Within rev-vdW-DF2, Ge2SbGaTe5 (P3m1, no. 156) ((0001) plane strained biaxially by +1.5%) is found to have a volume of 28.7 Å³/atom. In3Ga2P2As3 (R3m, no. 160) was studied in LDA, where its volume equals 24.6 Å³/atom. Within PBE, Ba3N (P63/mcm) is found to have a volume of 45.4 Å³/atom. Measurements on NbN (Fm-3m) find a volume of 10.57 Å³/atom (diffraction). Within LAK, NbN (I41md) is found to have a volume of 11.4 Å³/atom. ordered Ge1.5Si1.5N4 (C2, no. 5) ((010) plane strained biaxially by -1%) was studied in SevenNet-l3i5 (machine-learned potential), where its volume equals 10.5 Å³/atom. In experiments on MnP (Pnma), the volume is 12.34 Å³/atom (diffraction). Within PBEsol, MnP (P63/mmc) (remark: not the ground state) is found to have a volume of 11.9 Å³/atom. Within MACE-MPA-0 (machine-learned potential), MoRe2O9 (P4/mmm, no. 123) is found to have a volume of 13.8 Å³/atom. Within LDA, Pb6S5Se (C2/m) (at 1 GPa) is found to have a volume of 24.5 Å³/atom. Within PET-OMat-S (machine-learned potential), Al3PAs2 (I-4m2, no. 119) (+2.4% [001] uniaxial strain) is found to have a volume of 22.8 Å³/atom. CdZnSeS (Pmm2, no. 25) ((001) plane strained biaxially by -1%) was studied in PBE, where its volume equals 24.5 Å³/atom. As measured, unstrained TiGa3 (I4/mmm) has a volume of 15.67 Å³/atom (diffraction). Within PET-OMat-S (machine-learned potential), D022-TiGa3 (-3% [110] uniaxial strain) is found to have a volume of 15.6 Å³/atom. Within PET-OMat-S (machine-learned potential), BaCaMg4P4 (P2/m, no. 10) is found to have a volume of 23.7 Å³/atom.